In experiments on Ba3SrNb2O9 (P63/mmc) at ambient pressure, the volume is 16.33 Å³/atom (diffraction). According to CHGNet 0.3.0 (machine-learned potential), Ba₃SrNb₂O₉ [No. 194] (at 4 gigapascals) has an atomic volume of 16.5 Å^3/atom.
As measured, CaAl2 (Fd-3m) has a volume of 21.49 Å³/atom (diffraction). According to LDA, C15 CaAl2 [Fd-3m] has an atomic volume of 20.1 Å^3/atom.
As measured, In (I4/mmm) has a volume of 26.02 Å³/atom (diffraction). According to PBEsol, indium metal [No. 12] has an atomic volume of 25.6 Å^3/atom.
According to CHGNet 0.3.0 (machine-learned potential), PtNiAl₃ [No. 156] has an atomic volume of 15.1 Å^3/atom.